First-principles data

formula & space group & system & method & remark & result & experiment \\
\hline
MgTiSe$_{3}$ & R-3 & - & r²SCAN & doubtful & ε$_{s}$ 51 & - \\
GeHfO$_{3}$ & P2$_{1}$/m & - & LDA & - & hole effective mass (harmonic mean over directions) 1.469 mₑ & - \\
Be5CdTe6 & P31m & - & r²SCAN & - & atomic volume 24 Å3/atom & - \\
BeZn3S4 & I-42m & - & WC & - & computed energy gap 2.6 eV & - \\
Sc$_{4}$MgAg & P4/mmm & - & GGA-PBEsol & - & compression modulus 59 GPa & - \\
LaAgAuSi2 & F222 & - & MS0 & - & computed energy gap 0.0 eV & - \\
K$_{2}$Na$_{2}$TiTe$_{4}$ & C222 & - & r²SCAN & - & hole effective mass (harmonic mean over directions) 0.923 mₑ & - \\
PtAl & P4/nmm & - & LDA & - & DOS within ~0.2 eV of E$_{F}$ 0.268 states/eV per atom; Fermi-surface average of v$_{F}$ 10.17 10⁵ m/s; unscreened plasma energy averaged over polarisation directions 7.377 eV; basal-plane Drude plasma energy ħω_p 7.441 eV; bare c-axis plasma frequency ω$_{p}$,c 7.248 eV; directionally averaged resistivity–mean free path product 9.815 10⁻¹⁶ Ω m² & - \\
Sn$_{2}$Ge$_{3}$SSe$_{4}$ & R3m & - & HSE & - & atomic volume 25 Å3/atom & - \\
VTaO$_{5}$ & C2/c & - & PET-OMAD-S (machine-learned potential) & - & atomic volume 15 Å3/atom & VTaO5 (Pnma): volume 16.19 Å³/atom (diffraction) \\
Sn$_{2}$Ge$_{3}$ & Imm2 & - & HSE & - & atomic volume 28 Å3/atom & - \\
tetragonal VIr & - & (100) plane strained biaxially by +1% & MACE-MPA-0 (machine-learned potential) & - & E(ε) − E(0) 4.468 meV/atom; half-trace of the in-plane stress tensor (compression negative) 5.058 GPa & - \\
SbTe$_{5}$ & P2/m & +3% (001) biaxial strain, out-of-plane dimension fixed & LDA & - & DOS within ~0.2 eV of E$_{F}$ 0.506 states/eV per atom; E(ε) − E(0) 15.82 meV/atom; half-trace of the in-plane stress tensor (compression negative) 2.473 GPa & - \\
Mg$_{2}$Cd$_{3}$Se$_{3}$S$_{2}$ & Cm & - & HSE & - & computed energy gap 2.4 eV & - \\
Co4HfNbSi4 & Cmmm & +1.6% uniaxial strain along [100] & rSCAN & - & computed energy gap 0.0 eV & - \\
BaCoSiO$_{6}$ & P312 & with the lattice vectors of BaIrSiO$_{6}$ & r²SCAN & without LO-TO splitting & ω$_{max}$(Γ) 695 cm⁻¹ & - \\
GaInSSe & R3m & - & optB88-vdW & - & E$_{form}$ -0.5 eV atom⁻¹ & - \\
LuCuCd & P6$_{3}$/mmc & - & r²SCAN & - & DOS within ~0.2 eV of E$_{F}$ 0.594 states/eV per atom & - \\
InGa$_{5}$Sb$_{6}$ & P3m1 & (10-10) plane strained biaxially by -3% & PET-OMat-S (machine-learned potential) & - & wavenumber of the lowest-lying optical phonon at the Brillouin zone centre (negative if imaginary) 23.57 cm⁻¹ & - \\
BeZn$_{3}$Se$_{2}$Te$_{2}$ & Pmm2 & under 1.5 GPa pressure & r²SCAN & - & lattice constant a 4.045 Å; lattice parameter b 4.058 Å; c-axis lattice parameter 11.46 Å; density 5.456 g cm⁻³; mean nearest-neighbour distance 2.450 Å; minimum first-shell distance around Te 2.442 Å & - \\
Ag9Li & P4/mmm & on the lattice of Ag9Cu & HSE & doubtful & DOS within ~0.2 eV of E$_{F}$ 0.247 states/eV per atom & - \\
Zn$_{2}$SeTe & I-42d & - & GGA-PBEsol & - & atomic volume 25 Å3/atom & - \\
Ac$_{2}$Se$_{2}$Te & P-3m1 & - & MACE-MPA-0+D3(BJ) (machine-learned potential) & - & atomic volume 34 Å3/atom & - \\
NaRuPb2O6 & R3 & - & rev-vdW-DF2+U & - & DOS within ~0.2 eV of E$_{F}$ 0.348 states/eV per atom; spin polarisation of the electronic states near the Fermi level 22.17 %; largest on-site spin moment 0.951 μB & - \\
CuAuZnGeTe$_{4}$ & I-4 & - & r²SCAN & without LO-TO splitting & ω$_{max}$(Γ) 205 cm⁻¹ & - \\
NbWAu$_{8}$ & Cmmm & - & HSE03 & - & DOS within ~0.2 eV of E$_{F}$ 0.378 states/eV per atom & - \\
SrPt2Hg3 & P6/mmm & +3.38% shear strain between [0001] and [11-20] & HSE & - & computed energy gap 0.0 eV & - \\
Li2TiCrS4 & P2/m & - & PBEsol+DMFT & - & highest long-lived on-site d-electron moment in the paramagnetic (PM) phase 3.250 μB; largest equal-time local magnetic moment of any d shell 3.457 μB & - \\
Cs$_{5}$AgBr$_{4}$ & I4/mmm & - & r²SCAN-L & - & E$_{form}$ -1.6 eV atom⁻¹ & - \\
SnCd2Te3 & Ama2 & - & GGA-PBEsol & - & compression modulus 52 GPa & - \\
Ti$_{5}$Mo$_{4}$Al & P4/mmm & - & SCAN+rVV10 & - & DOS within ~0.2 eV of E$_{F}$ 1.301 states/eV per atom & - \\
HfMoGa & Imma & - & HSE & - & atomic volume 17 Å3/atom & - \\